{"compound": "A15 IrV3", "system": "+3% strain applied along the [001] axis", "method": "GGA-PBEsol", "mean atomic volume [A^3/atom]": 13.4, "experiment": "unstrained IrV3 (Pm-3n): volume = 13.70 Å³/atom (diffraction)"}
{"compound": "tetragonal BaO2", "space_group": "I4/mmm", "system": "+0.75% strain applied along the [110] axis", "method": "r²SCAN", "remark": "without LO-TO splitting", "ω_max(Γ) [cm-1]": 911, "experiment": "unstrained BaO2 (I4/mmm): highest zone-centre phonon = 843 cm⁻¹ (powder, Raman)"}